Calculated properties

LiAlC2O6 [R-3]
functional: PBEsol
volume: 8.7 Å³ per atom

Bi2Al5AsSe3 [Pmm2, orthorhombic]
functional: LDA
hole mass (harmonic mean over directions): 0.252 m_e
energy of mixing from Al5As3Se3 and Al5Bi3Se3 in the Pmm2 structure: 17.26 meV/atom

In3Sc2Y [P4/mmm, tetragonal]
functional: PBEsol
density of states within about 0.2 eV of the Fermi level: 0.571 states/eV per atom
shear modulus (Hill average): 24.07 GPa
Young's modulus (Hill average): 64.75 GPa
elastic constant C11: 75.19 GPa
elastic constant C12: 68.47 GPa
elastic constant C13: 64.16 GPa

HfAuAl [F-43m]
functional: LDA
elastic constant C44: 77.61 GPa
Poisson's ratio (Hill average): 0.302
longitudinal speed of sound in a polycrystal: 4.522 km/s
transverse speed of sound in a polycrystal: 2.410 km/s
elastic Debye temperature: 297.3 K

AlNiFeTi [F-43m, cubic], +3% biaxial strain in the (001) plane
functional: mBEEF
density of states within about 0.2 eV of the Fermi level: 0.371 states/eV per atom
mean Fermi velocity: 3.414 10⁵ m/s
spin polarisation near the Fermi level: 84.73 %
largest spin moment on one atom: 1.189 μB
energy relative to the unstrained cell: 16.92 meV/atom
mean in-plane stress, positive in tension: 7.746 GPa

InSe [C2/m, monoclinic], -1.5% biaxial strain in the (100) plane
functional: HSE06+D3
calculated band gap: 2.04 eV
measured: unstrained InSe (rhombohedral, R3m): band gap 1.32 eV (indirect)

Sn2Ge4Se2Te3S [Cm, monoclinic]
functional: PBEsol
density: 6.026 g/cm³
mean distance to the nearest neighbour: 2.749 Å
lattice constant a: 21.88 Å
lattice constant b: 4.114 Å
lattice constant c: 7.103 Å
β of the conventional cell: 108.4 °

K4SeTe [R-3m, rhombohedral]
functional: r²SCAN
remark: without LO-TO splitting
top optical phonon: 127 cm⁻¹

TlLi2PO4 [I-42m, tetragonal]
functional: AM05
mean electron mass: 0.72 electron masses

Hg6S3Se2Te [P31m, trigonal]
functional: r²SCAN
remark: without LO-TO splitting
top optical phonon: 245 cm⁻¹

NiCo4Sc5 [P4/mmm, tetragonal], +2.4% uniaxial strain along [100]
functional: SevenNet-l3i5 (machine-learned potential)
energy relative to the unstrained cell: 2.890 meV/atom
uniaxial stress, positive in tension: 2.490 GPa

WAs2 [P63/mmc]
functional: AM05
bulk modulus: 119 GPa

In4Au4Sc2YLa [C2/m, monoclinic]
functional: PET-OMAD-S (machine-learned potential)
shear modulus (Hill average): 28.28 GPa
Young's modulus (Hill average): 76.01 GPa
Poisson's ratio (Hill average): 0.344
longitudinal speed of sound in a polycrystal: 3.460 km/s
transverse speed of sound in a polycrystal: 1.689 km/s
elastic Debye temperature: 202.1 K

Ag2LiGe [Fm-3m, cubic]
functional: PBEsol
lattice constant a: 6.301 Å
density: 7.840 g/cm³
mean distance to the nearest neighbour: 2.728 Å
measured: a = 6.326 Å (diffraction)

In3Ni3Pd2 [P-62m, hexagonal]
functional: SOGGA11
energy of formation: -0.21 eV per atom

B19 PdTi, +2.25% shear strain between [001] and [100]
functional: HSE06
calculated band gap: 0.00 eV

Ca2Cs2AsP [P4mm, tetragonal]
functional: PET-OMAD-S (machine-learned potential)
energy of formation: -0.86 eV per atom

Y2AsTe [R-3m, rhombohedral]
functional: SCAN
volume: 26.8 Å³ per atom

InZnPdTi [F-43m, cubic]
functional: HSE06
volume: 16.4 Å³ per atom

Pd4Se [P-42_1c, tetragonal], -2% biaxial strain in the (001) plane
functional: PBEsol
volume: 15.2 Å³ per atom

MnCd2S3 [P6_3mc, hexagonal], on the lattice of Cd2ZnS3
functional: LDA
net moment: 0.83 μB per atom

AgTlSe [Pnma], on the lattice of AgTlTe
functional: r²SCAN
mean distance to the nearest neighbour: 2.927 Å
mean distance from the Se site to its 4 nearest neighbours: 2.918 Å

In2AlGa2N5 [R3m, rhombohedral]
functional: HISS
volume: 12.5 Å³ per atom

2H-MoTe2 [P63/mmc]
functional: r2SCAN+rVV10
lattice constant a: 3.546 Å
lattice constant c: 14.21 Å
density: 7.539 g/cm³
mean distance to the nearest neighbour: 2.724 Å
shortest distance from Te to its first shell of neighbours: 2.724 Å
longest distance from Te to its first shell of neighbours: 2.724 Å
measured: a = 3.519, c = 13.964 Å (2H, slightly Te-deficient, MoTe2-x with x 0.01 to 0.1), density 7.7 g/cm³ (hexagonal, 298 K)

Al3In2PAs4 [I-4m2, tetragonal]
functional: PBEsol
transverse speed of sound in a polycrystal: 2.796 km/s
elastic Debye temperature: 320.5 K

La4Se3O4 [Amm2, orthorhombic], -0.8% biaxial strain in the (010) plane
functional: AM05
energy relative to the unstrained cell: 1.326 meV/atom
mean in-plane stress, positive in tension: -1.189 GPa

orthorhombic SiS2
functional: LDA
remark: doubtful: it relaxed to a cell whose proportions differ from the given one's by over 8%
calculated band gap: 2.42 eV

Bi2Ca2Ba3O2 [P-4m2, tetragonal], on the lattice of Sr3Ca2Bi2O2
functional: r2SCAN+D3(BJ)
calculated band gap: 0.60 eV

Mn5Si [Cmmm, orthorhombic]
functional: vdW-DF-cx
net moment: 0.51 μB per atom

Sn2InNi3 [P6/mmm, hexagonal], +1.5% biaxial strain in the (0001) plane
functional: PET-OMat-S (machine-learned potential)
lowest optical phonon at the zone centre (negative if imaginary): 74.87 cm⁻¹

Pd5Ba [P6/mmm, hexagonal]
functional: LDA
volume: 18.3 Å³ per atom

AlAs [P42/mnm], -3.6% uniaxial strain along [110]
functional: PBEsol
calculated band gap: 1.07 eV
measured: unstrained AlAs (F-43m): band gap 2.16 eV (approximate)